Computed values

| crystal | space group | case | experiment | method | remark | result |
|---|---|---|---|---|---|---|
| Pt2Ag | I4/mmm | - | - | HSE | - | theoretical bandgap 0.00 eV |
| monoclinic InBr$_3$ | C2/m | - | - | SevenNet-l3i5+D3(BJ) (machine-learned potential) | - | highest Γ-point phonon frequency of the simulation cell 188.9 1/cm |
| tetragonal YB$_2$C$_2$ | P4/mbm | - | - | GGA-PBEsol | - | mean atomic volume 10.0 Å^3/atom |
| Al | - | -3.6% [111] uniaxial strain, lateral dimensions fixed | unstrained Al (Fm-3m): plasma energy 14.98 eV, plasma energy 12.3 eV (Drude fit to optical data), product of resistivity and mean free path 7.6 10⁻¹⁶ Ω m² (single crystal, by Fuchs' model, residual resistivity against thickness); unstrained Al (fcc, Fm-3m): plasma energy 14.75 eV (optical) | WC | - | density of states within about 0.2 eV of the Fermi energy 0.367 states/eV per atom; mean magnitude of the group velocity on the Fermi surface 14.82 10⁵ m/s; orientationally averaged unscreened plasma frequency 12.41 eV; in-plane Drude plasma frequency 12.60 eV; ω$_p$ ∥ c 12.04 eV; product of resistivity and electron mean free path, averaged over directions 5.052 10⁻¹⁶ Ω m² |
| HfSnO4 | Cmmm | +0.5% biaxial strain in the (001) plane | - | r²SCAN | - | mean atomic volume 12.4 Å^3/atom |
| tetragonal ordered Ba$_{0.75}$Ca$_{0.25}$ | P4/mmm | - | - | GGA-PBEsol | doubtful | mean magnitude of the group velocity on the Fermi surface 2.175 10⁵ m/s; orientationally averaged unscreened plasma frequency 2.364 eV; in-plane Drude plasma frequency 2.329 eV; product of resistivity and electron mean free path, averaged over directions 24.97 10⁻¹⁶ Ω m² |
| Li2MgZnAs2 | P-4m2 | - | - | rev-vdW-DF2 | - | CBM effective mass 0.09 m0 |
| trigonal MgCdMn$_4$Te$_6$ | P3m1 | - | - | SevenNet-0 (machine-learned potential) | not the ground state | mean atomic volume 33.3 Å^3/atom |